With r²SCAN+rVV10, we obtain for iron molybdenum telluride (FeMoTe₂) (space group P3m1, no. 156) a gap slope with pressure of -22.6 meV/GPa, a calculated gap slope with log volume of 0.76 eV, a calculated least direct gap slope with log volume of 1.66 eV, a log moment slope with log volume of 2.47 and a hydrostatic bulk modulus of 33.4 GPa.

With DFT (r2SCAN), we obtain for CaAl2As2 (space group R-3m) a gap slope with pressure of -36.2 meV/GPa, a calculated gap slope with log volume of 2.31 eV, a calculated least direct gap slope with log volume of -6.12 eV and a hydrostatic bulk modulus of 63.9 GPa.

With r²SCAN+rVV10, we obtain for Al4SnSe7 (space group Pc) a gap slope with pressure of 8.8 meV/GPa, a calculated gap slope with log volume of -0.28 eV and a hydrostatic bulk modulus of 32.3 GPa.

With DFT (r2SCAN), we obtain for Na2Li(NH2)3 (space group P42/m) a gap slope with pressure of 136 meV/GPa, a calculated gap slope with log volume of -3.84 eV, a calculated least direct gap slope with log volume of -3.66 eV and a hydrostatic bulk modulus of 28.3 GPa.

With DFT (r2SCAN), we obtain for AgZnInF6 (space group P-31c) a gap slope with pressure of -95.9 meV/GPa, a calculated gap slope with log volume of 3.97 eV, a calculated least direct gap slope with log volume of 3.97 eV and a hydrostatic bulk modulus of 41.4 GPa.

With r²SCAN+rVV10, we obtain for yttrium scandium telluride (YScTe₃) (space group P2₁/m, no. 11) a gap slope with pressure of -95.1 meV/GPa, a calculated gap slope with log volume of 3.32 eV, a calculated least direct gap slope with log volume of 3.79 eV and a hydrostatic bulk modulus of 34.9 GPa.

With DFT (r2SCAN), we obtain for yttrium ruthenium oxide (Y₃RuO₆) (space group R-3, no. 148) a gap slope with pressure of -2.3 meV/GPa, a calculated gap slope with log volume of 0.38 eV, a calculated least direct gap slope with log volume of 0.34 eV, a log moment slope with log volume of 0.09 and a hydrostatic bulk modulus of 168 GPa.

With r²SCAN+rVV10, we obtain for C₉H₁₂ClN (space group P-1, no. 2) a gap slope with pressure of 17.2 meV/GPa, a calculated gap slope with log volume of -0.21 eV, a calculated least direct gap slope with log volume of -0.41 eV and a hydrostatic bulk modulus of 12.2 GPa.

Calculations on rubidium chromium fluoride (RbCrF₆) (space group R-3, no. 148) with r²SCAN+U yield a gap slope with pressure of -32.6 meV/GPa, a calculated gap slope with log volume of 0.58 eV, a calculated least direct gap slope with log volume of 0.55 eV, a log moment slope with log volume of 0.00 and a hydrostatic bulk modulus of 17.8 GPa.

With DFT (r2SCAN), we obtain for K2B4O5(OH)4 (space group Pbcn) a gap slope with pressure of 135 meV/GPa, a calculated gap slope with log volume of -4.12 eV, a calculated least direct gap slope with log volume of -4.12 eV and a hydrostatic bulk modulus of 30.5 GPa.

With r²SCAN+U, we obtain for iron indium tin oxide (Fe₂InSnO₆) (space group P1, no. 1) a gap slope with pressure of 12.5 meV/GPa, a calculated gap slope with log volume of -2.27 eV, a calculated least direct gap slope with log volume of -2.94 eV, a log moment slope with log volume of 0.14 and a hydrostatic bulk modulus of 182 GPa.

With DFT (r2SCAN), we obtain for calcium palladium arsenide (CaPdAs) (space group Pnma, no. 62) a gap slope with pressure of 9.9 meV/GPa, a calculated gap slope with log volume of -0.73 eV, a calculated least direct gap slope with log volume of -0.57 eV and a hydrostatic bulk modulus of 73.1 GPa.

Calculations on Cu2TiSe3 (space group P21/m) with r²SCAN+rVV10 yield a gap slope with pressure of -26.0 meV/GPa, a calculated gap slope with log volume of 0.70 eV, a calculated least direct gap slope with log volume of 0.51 eV and a hydrostatic bulk modulus of 27.0 GPa.

With DFT (r2SCAN), we obtain for InNaO₆Si₂ (space group C2/c, no. 15) a gap slope with pressure of 63.1 meV/GPa, a calculated gap slope with log volume of -6.77 eV, a calculated least direct gap slope with log volume of -8.00 eV and a hydrostatic bulk modulus of 107 GPa. Measurements on it find a bulk modulus of 109 GPa (single crystal, single-crystal X-ray diffraction in a diamond anvil cell to 7.83 GPa).

With DFT (r2SCAN), we obtain for CaMg5Se6 (space group C2/m) a gap slope with pressure of 28.9 meV/GPa, a calculated gap slope with log volume of -1.82 eV and a hydrostatic bulk modulus of 62.9 GPa.

With DFT (r2SCAN), we obtain for magnesium copper phosphide (MgCuP) (space group P4/nmm, no. 129) a gap slope with pressure of 4.4 meV/GPa, a calculated gap slope with log volume of -0.44 eV, a calculated least direct gap slope with log volume of -5.80 eV and a hydrostatic bulk modulus of 99.5 GPa.